Computed values

ordered Cd0.5Zn0.5Te in P-4m2, [001] axis strained uniaxially by -1.6% / DFT (PBE) / electron band mass: 0.06 m₀
tiemannite (mercury(II) selenide), biaxially strained by +1.2% in the (111) plane / MACE-MPA-0 (machine-learned potential) (remark: without LO-TO splitting) / top zone-centre optical mode: 103 cm^-1 [experiment: unstrained HgSe (F-43m): highest zone-centre phonon 133 cm⁻¹ (90 K, Raman scattering)]
LiMg in P-6m2, biaxially strained by -1.5% in the (10-10) plane / DFT (PBE) / c-axis lattice parameter: 4.990 Å / ρ: 1.244 g/cm3 / average distance from each atom to its closest neighbor: 3.054 Å / shortest Li nearest-neighbour distance: 3.054 Å / longest Li–neighbour distance in the first coordination sphere: 3.126 Å / lattice strain Δd/d0 of the (10-10) planes: 1.016 %
monostrontium ruthenate in Cmcm / DFT (PBE) (remark: doubtful: it includes the strain energy of another functional's geometry) / energy per atom referenced to the I4/mcm structure: 27.07 meV atom⁻¹
niobium monophosphide in I41md, [001] axis strained uniaxially by -1.5% / PET-MAD-S 1.6 (machine-learned potential) / volume: 15.9 Å3/atom
ordered Mg0.75Zn0.25O in Cmmm, (001) in-plane biaxial strain of -3%, no out-of-plane cell relaxation / DFT (PBEsol) / strain energy: 24.32 meV atom⁻¹ / average of the two in-plane principal stresses (tension taken as positive): -14.33 GPa
hexagonal delafossite copper scandium oxide / DFT (PBEsol) (remark: doubtful) / direction-averaged hole mass mh (harmonic mean): 1.912 m₀
Cu5NiSn2 in Pmm2 / MACE-MPA-0 (machine-learned potential) / bulk modulus B0: 117 GPa
salt of tartar in P63/mmc / DFT (PBEsol) / computed bandgap energy: 3.39 eV
InAlO3 in R3c / HSE06 hybrid DFT / computed bandgap energy: 4.13 eV
δ′-dititanium nitride in I41/amd / DFT (PBE) / density of electronic states g(E) within roughly 0.2 eV on either side of the Fermi level: 0.406 states/eV per atom
TaNbN2 in P-6m2 / DFT (PBEsol) / D(EF): 0.187 states/eV per atom / average band velocity magnitude at EF: 4.656 10⁵ m/s
CoCu in P-6m2 / r2SCAN meta-GGA / density of electronic states g(E) within roughly 0.2 eV on either side of the Fermi level: 0.516 states/eV per atom / average band velocity magnitude at EF: 5.323 10⁵ m/s / spin polarization near the Fermi level: -44.69 % / maximum spin magnetic moment on a single atom: 1.885 Bohr magnetons
MgHg2Zn3Se6 in P31m / PET-OMat-S+D3(BJ) (machine-learned potential) / volume: 25.3 Å3/atom
InGaAlN3 in P3m1 / PET-OMat-S (machine-learned potential) / lowest zone-centre optic mode frequency (negative when imaginary): 57.74 cm^-1
ordered Ga0.25Al0.75N in P-43m, biaxially strained by -2% in the (001) plane / r2SCAN meta-GGA / volume: 10.4 Å3/atom